DFT results

Calculations on Na₂SnSTe₂ (space group P3m1) with DFT-r2SCAN (remark: without LO-TO splitting) yield a highest zone-center phonon of 232 cm-1.

Calculations on HfV₂Al₄ (space group I4/mmm) (constrained to the HfV₂Ga₄ lattice) with DFT-HSE06 (remark: without LO-TO splitting) yield a highest zone-center phonon of 447 cm-1.

Calculations on MgGa₂ (space group R3̄m) with SevenNet-0 (machine-learned potential) (remark: without LO-TO splitting) yield a highest zone-center phonon of 222 cm-1.

With DFT-r2SCAN, we obtain for SrO (space group P6₃mc) (remark: without LO-TO splitting) a highest zone-center phonon of 450 cm-1. When SrO (Fm-3m) is measured, the highest zone-centre phonon is 227 cm⁻¹ (infrared dielectric response).

With DFT-PBEsol, we obtain for NaCeS2 (space group R-3m) (on the lattice of NaCeSe2) (remark: without LO-TO splitting) a highest zone-center phonon of 223 cm-1.

Calculations on Tl₂H₂I₃Br (space group Fmm2) (-0.5% (001) biaxial strain) with HISS (remark: without LO-TO splitting) yield a highest zone-center phonon of 1818 cm-1.

With DFT-PBEsol, we obtain for Al₂SSe₂ (space group Cc) (-1% (010) biaxial strain) (remark: without LO-TO splitting) a highest zone-center phonon of 484 cm-1.

With DFT-HSE06, we obtain for In₄LaY (space group F4̄3m) (remark: without LO-TO splitting) a highest zone-center phonon of 202 cm-1.

Calculations on Li₂SnF₆ (space group P3̄1m) with DFT-PBEsol (remark: without LO-TO splitting) yield a highest zone-center phonon of 550 cm-1.

With SevenNet-0 (machine-learned potential), we obtain for PrInSe2 (space group Amm2) (remark: without LO-TO splitting) a highest zone-center phonon of 131 cm-1.

Calculations on ZnCdGa₄O₈ (space group C2/m) ([001]–[010] shear strain: +3.6%) with DFT-r2SCAN (remark: without LO-TO splitting) yield a highest zone-center phonon of 701 cm-1.

Calculations on CuAu-ordered CuAlSe₂ (uniaxially strained by +1.6% along [110], zero transverse strain) with rVV10 (remark: without LO-TO splitting) yield a highest zone-center phonon of 349 cm-1.

With DFT-PBEsol, we obtain for ZnSnP₂ (space group R3m) (constrained to the ZnSnAs₂ lattice) (remark: without LO-TO splitting) a highest zone-center phonon of 297 cm-1.

Calculations on PbZn₃STe₃ (space group R3m) with DFT (LDA) (remark: without LO-TO splitting) yield a highest zone-center phonon of 287 cm-1.

Calculations on Ca2CuO2Cl (space group R-3m) with DFT-r2SCAN (remark: without LO-TO splitting) yield a highest zone-center phonon of 650 cm-1.

With DFT-PBEsol, we obtain for Ga₂AlP₃ (space group I4̄m2) (-0.75% (001) biaxial strain) (remark: without LO-TO splitting) a highest zone-center phonon of 450 cm-1.